Computed values

Hf2ZrS6 in R-3, -1% biaxial strain in the (0001) plane
functional: vdW-DF-cx
volume: 21.2 Å³/atom

Mg3Li2Au in P-3m1, no. 164, (10-10) in-plane biaxial strain of +0.75%
functional: RPBE
volume: 19.2 Å³/atom

Li3WF6 in Fm-3m, no. 225
functional: PET-MAD-S 1.6 (machine-learned potential)
volume: 12.1 Å³/atom

chromium arsenate in Cmcm, no. 63
functional: SevenNet-0 (machine-learned potential)
remark: not the ground state
volume: 11.9 Å³/atom

Ti2CN in Cmmm, no. 65
functional: MACE-MPA-0 (machine-learned potential)
volume: 9.8 Å³/atom

tetragonal PbTiO3 in P4mm, +3.6% biaxial strain in the (100) plane
functional: PET-MAD-S 1.6 (machine-learned potential)
volume: 13.7 Å³/atom
experimental value: unstrained PbTiO3 (P4mm): volume 12.67 Å³/atom (158 K, diffraction)

NbMoN2 in P-3m1, no. 164
functional: DFT-LDA
volume: 10.0 Å³/atom

TiNbN2 in C2/m, no. 12, ε_[010] = +1.5%, uniaxial
functional: PET-MAD-S 1.6 (machine-learned potential)
volume: 10.2 Å³/atom

LaAl2B in P6222
functional: GGA-PBE
volume: 18.8 Å³/atom

B2 AuLi
functional: rVV10
volume: 15.6 Å³/atom

Sr6CGeO2 in Imm2
functional: MACE-MPA-0 (machine-learned potential)
volume: 24.9 Å³/atom

CoCu3Al8 in C2, no. 5, (001) in-plane biaxial strain of +1%
functional: EAM (force field)
volume: 15.8 Å³/atom

ordered Cd0.75Zn0.25S in Cm, no. 8
functional: Stillinger-Weber (force field)
volume: 23.5 Å³/atom

ZnS in P63mc, started as P63mc (form 1)
functional: r2SCAN meta-GGA
volume: 19.5 Å³/atom
experimental value: ZnS (10-layer polytype, P63mc): volume 19.76 Å³/atom (diffraction)

zirconium diphosphide in P6/mmm, no. 191
functional: DFT-LDA
volume: 15.6 Å³/atom
experimental value: ZrP2 (Pnma): volume 16.69 Å³/atom (diffraction)

Ti2NbMoS8 in C2/m, no. 12, (100) in-plane biaxial strain of -1%
functional: GGA-PBEsol
volume: 17.8 Å³/atom

ordered NaReAs0.5P0.5 in P4mm, no. 99, (001) in-plane biaxial strain of +3%
functional: GGA-PBE
volume: 19.5 Å³/atom

VWN2 in Pmn2_1, no. 31, (001) in-plane biaxial strain of +3%
functional: PET-OMat-S (machine-learned potential)
volume: 11.7 Å³/atom

Zr2Ni in I4/mcm, at 1.5 GPa
functional: PET-MAD-S 1.6 (machine-learned potential)
volume: 18.3 Å³/atom
experimental value: Zr2Ni (I4/mcm) at ambient pressure: volume 18.32 Å³/atom (diffraction)

CaCeZr2O7 in Imma, no. 74
functional: GGA-PBE
volume: 13.7 Å³/atom

Cu2MnTiS4 in I-42m, no. 121
functional: GGA-PBEsol
remark: not the ground state
volume: 18.5 Å³/atom

SnSi3C2Ge2 in Amm2
functional: PET-OMat-S (machine-learned potential)
volume: 16.9 Å³/atom

GeTiO4 in Cmmm, no. 65
functional: GGA-PBE
volume: 10.3 Å³/atom

SnZnSeTe in P3m1, no. 156
functional: PET-MAD-S 1.6 (machine-learned potential)
volume: 33.1 Å³/atom

CuZr in R-3m, no. 166
functional: GGA-PBEsol
volume: 17.4 Å³/atom

PbSnO2 in P4mm, no. 99, (001) in-plane biaxial strain of +2.4%
functional: DFT-LDA
volume: 17.9 Å³/atom

Nb4VC2N3 in P-6m2, no. 187
functional: PET-MAD-S 1.6 (machine-learned potential)
volume: 10.7 Å³/atom

alpha′-CoFe, ε_[111] = +1%, uniaxial
functional: GGA-PBEsol
volume: 11.0 Å³/atom
experimental value: unstrained CoFe (Pm-3m): volume 11.66 Å³/atom (diffraction)

anatase titanium dioxide, (100) in-plane biaxial strain of +1.6%
functional: Buckingham (force field)
volume: 11.6 Å³/atom
experimental value: unstrained TiO2 (I41/amd): volume 11.36 Å³/atom (diffraction)

hcp silver in P6_3/mmc, no. 194, (0001) in-plane biaxial strain of -1.2%
functional: PET-OMAD-S (machine-learned potential)
volume: 16.4 Å³/atom
experimental value: unstrained Ag (P63/mmc): volume 17.81 Å³/atom (diffraction)

LaAgTa2O7 in I-4m2, no. 119
functional: GGA-PBEsol
volume: 14.5 Å³/atom

fcc Ca in Fm-3m, -1% uniaxial strain along [001]
functional: r2SCAN meta-GGA
volume: 43.1 Å³/atom
experimental value: unstrained Ca (Fm-3m): volume 43.34 Å³/atom (diffraction)